DFT results

Fe2CuCo2NiGa2 (P-4m2) by SevenNet-l3i5 (machine-learned potential) -> cell volume per atom 12 Å^3/atom
GaIr (Pnma) by r2SCAN -> cell volume per atom 15 Å^3/atom; vs measured: GaIr (Pm-3m): volume = 13.55 Å³/atom (diffraction)
ordered Zr₀.₅Ti₀.₅GeO₄ (P2/c), superlattice, 2/2 stacking by HSE06 -> cell volume per atom 11 Å^3/atom
Cd₅ZnSeSTe₄ (P3m1), superlattice, 1/1 stacking by PBEsol -> cell volume per atom 30 Å^3/atom
YSiGe (I-4m2), superlattice, 1/1 stacking by r2SCAN -> cell volume per atom 20 Å^3/atom
AuCuS₂F₂ (P2/m), superlattice, 1/1 stacking by r2SCAN+D3(BJ) -> cell volume per atom 17 Å^3/atom
RuSiTe4 (Pca21), 2 + 2 superlattice by PET-OMat-S (machine-learned potential) -> cell volume per atom 25 Å^3/atom
ZrO₂ (Pnma) by MACE-MPA-0 (machine-learned potential) -> cell volume per atom 15 Å^3/atom; vs measured: ZrO2 (P21/c): volume = 11.88 Å³/atom (diffraction)
ZnCdC2N4 (R-3m), 2 + 2 superlattice by PBEsol -> cell volume per atom 12 Å^3/atom
ZrCr2Se (Cmcm) by PBEsol (remark: not the ground state; doubtful) -> cell volume per atom 15 Å^3/atom
Zn₂FeMnZr₄ (P4/mmm), superlattice, 1/1 stacking by AM05 -> cell volume per atom 17 Å^3/atom
TaS2 (R-3m) by rev-vdW-DF2 -> cell volume per atom 20 Å^3/atom; vs measured: TaS2 (Fmm2): volume = 35.06 Å³/atom (diffraction)
Fe3Pd4Ni (I4/mmm) by r2SCAN -> cell volume per atom 13 Å^3/atom
FeTa₃ (Cmcm) by PET-OMat-S (machine-learned potential) -> cell volume per atom 16 Å^3/atom
ordered Cs₀.₇₅Rb₀.₂₅SnBi (Cm) by PBEsol -> cell volume per atom 42 Å^3/atom
MgAlGaSe4 (P222), 3 + 3 superlattice by r2SCAN -> cell volume per atom 25 Å^3/atom
MoReVNbB₄ (Amm2), superlattice, 2/2 stacking by PET-OMAD-S (machine-learned potential) -> cell volume per atom 10 Å^3/atom
CoB (Pnma) by r2SCAN -> cell volume per atom 8 Å^3/atom; vs measured: volume = 7.86 Å³/atom (diffraction)
WNi₄CoFe₂ (P4/mmm), superlattice, 2/2 stacking by GAM -> cell volume per atom 12 Å^3/atom
SnPbSb2O4ICl (Amm2), 1 + 1 superlattice by MACE-MPA-0 (machine-learned potential) -> cell volume per atom 21 Å^3/atom
Ti₂C (I4₁/amd) by PBEsol -> cell volume per atom 13 Å^3/atom
PbInLu₆C₂ (P4/mmm), superlattice, 1/1 stacking by PBEsol -> cell volume per atom 21 Å^3/atom
CaLaTeSe (P4mm), 4 + 4 superlattice by PET-OMAD-S (machine-learned potential) -> cell volume per atom 29 Å^3/atom
MoNiAs₂ (P6₃/mmc) by optPBE-vdW -> cell volume per atom 16 Å^3/atom